Simulation summary

formula & symmetry & system & theory & remark & result & observed \\
\hline
Ca$_3$O$_9$Sn$_2$Zr & Cmmm & - & GGA-PBE & doubtful & hole effective mass (harmonic mean over directions) 1.221 m_0 & - \\
Fe4Co3Pd & Im-3m & +3% uniaxial strain along [111] & EAM (force field) & - & strain-induced change in total energy 8.467 meV/atom; uniaxial normal stress (compression negative) 7.237 GPa & - \\
CsCuO & Cmcm & - & GGA-PBEsol & - & unit cell dimension a 5.910 Å; lattice parameter b 10.40 Å; unit cell dimension c 4.967 Å; calculated density 4.621 g/cm3; mean NN distance 2.219 Å & a = 5.899, b = 10.238, c = 5.086 Å (diffraction, on the paper's own axes) \\
InGaSe2 & P-3m1 & +2.4% biaxial strain in the (0001) plane, other dimensions held & PET-OMAD-S+D3(BJ) (machine-learned potential) & - & lowest zone-center optical phonon frequency (negative if imaginary) 19.37 cm^-1 & - \\
ordered PbS$_{0.2}$Te$_{0.8}$ & I4/mmm & at p = 0.5 GPa & SCAN & - & electron band mass 0.20 m_0 & - \\
fluorite CaF$_2$ & - & uniaxial strain ε = -0.75% along [110] & r²SCAN & - & V/N 13.5 Å³/atom & unstrained CaF2 (Fm-3m): volume 13.59 Å³/atom (diffraction) \\
trigonal Te & - & at p = 4 GPa & LDA & - & lowest zone-center optical phonon frequency (negative if imaginary) 77.64 cm^-1 & - \\
Au & Fm-3m & - & r²SCAN & - & near-Fermi-level density of states (DOS, window half-width ≈ 0.2 eV) 0.270 states/eV per atom; ⟨v$_F$⟩ 14.26 10⁵ m/s; VRH shear modulus G 18.31 GPa; Young's modulus (Voigt–Reuss–Hill average) 52.84 GPa; single-crystal elastic constant C11 168.5 GPa; single-crystal elastic constant C12 146.9 GPa & shear modulus 28.5 GPa (fcc), Young's modulus 78 GPa (fcc), C11 186 GPa (fcc), C12 169.7 GPa (single crystal, 0 K) \\
rock-salt LiCl & Fm-3m & +1.6% uniaxial strain along [001], other dimensions held & GGA-PBEsol & without LO-TO splitting & top zone-centre optical mode 212 cm^-1 & LiCl (Fm-3m): highest zone-centre phonon 201 cm⁻¹ (film, far-infrared transmission) \\
ordered Mg$_{0.5}$Cd$_{0.5}$Te & P$\bar{4}$m2 & uniaxial strain ε = -0.8% along [001] & PET-OMat-S (machine-learned potential) & - & lowest zone-center optical phonon frequency (negative if imaginary) 44.23 cm^-1 & - \\
ordered Sc$_{0.5}$Al$_{0.5}$N & P4/mmm & +1.6% equibiaxial strain in (110) & r²SCAN & - & electron band mass 0.28 m_0 & - \\
Cs4SnPbCl12 & P4/mmm & - & AM05 & - & theoretical minimum direct energy gap 1.640 eV & - \\
CHfPbSn & P3m1 & - & r2SCAN+rVV10 & - & near-Fermi-level density of states (DOS, window half-width ≈ 0.4 eV) 0.371 states/eV per atom & - \\
AlC$_4$SnTa$_6$ & P$\bar{6}$m2 & - & PET-OMAD-S (machine-learned potential) & - & lowest zone-center optical phonon frequency (negative if imaginary) 38.74 cm^-1 & - \\
Se & P3$_1$21 & under biaxial strain of -2.4% in the (0001) plane, other dimensions fixed & PBE+D3(BJ) & - & mean NN distance 2.453 Å; shortest center-to-vertex distance in the Se coordination polyhedron 2.453 Å; longest Se bond length in the first coordination shell 2.453 Å & - \\
MnPt2Co9 & P-3m1 & - & SevenNet-l3i5 (machine-learned potential) & - & VRH shear modulus G 91.52 GPa; Young's modulus (Voigt–Reuss–Hill average) 235.5 GPa; single-crystal elastic constant C11 357.6 GPa; single-crystal elastic constant C12 120.8 GPa; single-crystal elastic constant C13 81.29 GPa; single-crystal elastic constant C33 374.7 GPa & - \\
O$_4$SiTi & Pnc2 & - & GGA-PBE & - & electron band mass 2.31 m_0 & - \\
AlAsGa$_2$Sb$_2$ & Imm2 & -2% equibiaxial strain in (001) & PBE0@PBE & - & theoretical minimum direct energy gap 1.569 eV & - \\
EuCo2Si2 & I4/mmm & -1% biaxial strain in the (001) plane & GGA-PBE & - & V/N 15.2 Å³/atom & - \\
H$_4$MgSr & P4/mmm & - & GGA-PBEsol & - & V/N 12.2 Å³/atom & - \\
NbS$_7$SeW$_3$ & Pm & uniaxial strain ε = +1% along [100] & GFN1-xTB (tight binding) & - & theoretical energy gap 0.00 eV & - \\
CoIrSi$_2$ & P2$_1$ & uniaxial strain ε = +2% along [100] & GGA-PBEsol & - & strain-induced change in total energy 2.820 meV/atom; uniaxial normal stress (compression negative) 3.703 GPa & - \\
AlIn$_2$P$_3$ & P3m1 & - & GGA-PBEsol & - & theoretical energy gap 1.17 eV & - \\
WZ InP & - & - & GGA-PBE & - & theoretical energy gap 0.73 eV & InP (P63mc): band gap 1.42 eV (nanostructure, 300 K, photoluminescence) \\
Cs$_2$FeGaS$_4$ & C2 & +1.5% equibiaxial strain in (001) & WC & - & net spin moment 0.00 μ_B/atom & - \\
As$_4$LiSn$_2$Tl & I$\bar{4}$ & at p = 3 GPa & PET-MAD-S 1.6+D3(BJ) (machine-learned potential) & - & V/N 25.7 Å³/atom & - \\
O$_2$Zr & P4$_2$/nmc & uniaxial strain ε = +1% along [001] & GW (G₀W₀@PBE) & - & theoretical minimum direct energy gap 5.694 eV & O2Zr (tetragonal, P42/nmc): smallest direct gap 5.87 eV (film, nanostructure, 5 nm layers in Al2O3 nanolaminate, Al2O3 absorption subtracted, optical transmission and reflection) \\
I$_2$Sn & - & nanosheet, constrained to the GeI$_2$ lattice & GGA-PBE & - & hole effective mass (harmonic mean over directions) 0.884 m_0 & - \\
C$_2$SiTi & P3m1 & +2% equibiaxial strain in (0001) & LDA & doubtful & average high-frequency dielectric constant 12.81; long-wavelength index of refraction (isotropic average) 3.579 & - \\
AsFeS & P2$_1$/c & -1.5% equibiaxial strain in (001) & PET-OMAD-S (machine-learned potential) & - & V/N 13.6 Å³/atom & unstrained AsFeS (P21/c): volume 14.62 Å³/atom (diffraction) \\
GdPb$_2$Pt$_2$Y & R3m & - & PET-OMat-S (machine-learned potential) & - & single-crystal elastic constant C44 18.30 GPa; ν$_{VRH}$ 0.415; polycrystalline longitudinal sound velocity 2.965 km/s; v$_t$ (polycrystal) 1.131 km/s; elastic Debye temperature θ$_D$ 129.1 K & - \\
Al$_6$AsN$_3$P$_2$ & P31m & - & PET-OMat-S (machine-learned potential) & - & V/N 15.6 Å³/atom & - \\